Computed values

Crystal, Symmetry, Theory, Result, experiment
orthorhombic K2Sr(O2)2, Ibam, DD-r2SCANH with spin-orbit coupling, difference between the lowest direct and fundamental band gaps (E_dir − Eg) in DD-r2SCANH 0.18 eV, -
tetragonal Fe2SiB2, I4/mmm, DFT (r2SCAN), formation energy per atom -0.18 eV atom⁻¹, -
tetragonal LiBF4 (lithium borofluoride), I-42m, DFT (r2SCAN), ρ 2.52 g/cm³; ΔE vs. competing phases 26 meV per atom; cohesive energy 5.03 eV atom⁻¹, LiBF4 (orthorhombic): density 1.967 g/cm³
monoclinic RhSb2 (rhodium diantimonide), P21/c, hybrid DFT (HSE06), calculated Eg 0.11 eV, -
orthorhombic RbLu2F7, Cmmm, r2SCAN+rVV10, net magnetization 0.00 μB/atom, -
orthorhombic KAlICl3, Pna21, DD-r2SCANH with spin-orbit coupling, difference between the lowest direct and fundamental band gaps (E_dir − Eg) in DD-r2SCANH 0.01 eV, -
cubic Li2MgTl, Fm-3m, DFT-PBE, atomic volume 19.5 Å3/atom, volume 19.68 Å³/atom (diffraction)
orthorhombic LuOCl (lutetium oxide chloride), Pmmn, hybrid DFT (HSE06), calculated Eg 6.70 eV, -
rhombohedral Y3Pt2P2, R-3m, r2SCAN+rVV10, ρ 7.57 g/cm³; ΔE vs. competing phases 305 meV per atom; cohesive energy 5.91 eV atom⁻¹; total DOS at the Fermi energy 0.26 per eV per atom, -
cubic Li2CoS2, F-43m, DFT (r2SCAN), largest atom-resolved magnetic moment 2.34 μB; saturation magnetisation μ_0M_s 0.00 T; energy advantage of parallel spin alignment over the best alternative arrangement -85.4 meV per magnetic atom, -
orthorhombic Pb2(BF4)F3, Fdd2, DFT-PBE, atomic volume 18.9 Å3/atom, -
orthorhombic Sr2Sn, Pnma, hybrid DFT (HSE06), calculated Eg 0.59 eV, -
tetragonal Ba2CuWO6, I4/mmm, DFT (r2SCAN), ρ 7.61 g/cm³, -
orthorhombic Th2Mn2I, Cmcm, DFT (r2SCAN), ρ 8.53 g/cm³; ΔE vs. competing phases 62 meV per atom; cohesive energy 4.25 eV atom⁻¹; total DOS at the Fermi energy 0.63 per eV per atom, -
rhombohedral LiBiPoI2, R3m, DFT (r2SCAN), calculated min. direct gap 1.18 eV, -
monoclinic NaCrCl2, P2/c, r2SCAN+rVV10, net magnetization 0.00 μB/atom, -